Calculated properties

HSE06 gives an isolated sheet of BiSbSe<sub>3</sub> a calculated E<sub>gap</sub> of 1.1 eV.
RPBE gives the (010) face of InGaAlAs<sub>3</sub> (indium gallium aluminum arsenide) [Imm2, no. 44] (6.2-Å-thick slab) a calculated E<sub>gap</sub> of 0.3 eV.
PBEsol predicts that the (0001) surface of MnFe2 [P-3m1] (11.9 Å film) (remark: doubtful) has a calculated E<sub>gap</sub> of 0.0 eV.
PBE predicts that the (010) surface of MoP2 [Cmc21] (16.8 Å film) has a calculated E<sub>gap</sub> of 0.0 eV. Experimentally, bulk MoP2 (orthorhombic Cmc21) has a band gap of 0 eV (metallic, no gap).
HSE06 gives Mg<sub>6</sub>SiSn<sub>2</sub> [Immm, no. 71] (remark: doubtful: the step to a band edge, which was taken from another method's bands, may not hold here) a calculated E<sub>gap</sub> of 0.4 eV.
PBE gives the (010) surface of WMoSi4 [Cmmm] (15.6 Å film) a calculated E<sub>gap</sub> of 0.0 eV.
HSE03 predicts that Sc<sub>4</sub>AlN<sub>5</sub> (scandium aluminum nitride) [C2/m, no. 12] (remark: doubtful: the step to a band edge, which was taken from another method's bands, may not hold here) has a calculated E<sub>gap</sub> of 0.8 eV.
HSE06@PBE gives a (0001)-oriented Na3As-type sodium antimonide surface (4.8-Å-thick slab) a calculated E<sub>gap</sub> of 1.1 eV. In the lab, bulk Na3Sb (α, P63/mmc) shows a band gap of 1.1 eV.
WC gives Cd<sub>3</sub>HgSe<sub>4</sub> (cadmium mercury selenide) [P-43m, no. 215] a calculated E<sub>gap</sub> of 0.2 eV.
LDA gives an isolated sheet of Hf<sub>2</sub>ZrS<sub>6</sub> (hafnium zirconium sulfide) [R-3, no. 148] (2 ML) a calculated E<sub>gap</sub> of 0.9 eV.
WC predicts that NaCl-type gallium nitride has a calculated E<sub>gap</sub> of 0.5 eV. As measured, GaN (wurtzite, P63mc) has a band gap of 3.44 eV (300 K).
PBE gives a (11-20)-oriented silver chromium diselenide surface [R3m, no. 160] (7.5-Å-thick slab) a calculated E<sub>gap</sub> of 0.0 eV. Experimentally, bulk AgCrSe2 (ordered layered phase, R3m) has a band gap of 0.5 eV (single crystal, optical conductivity from reflectivity).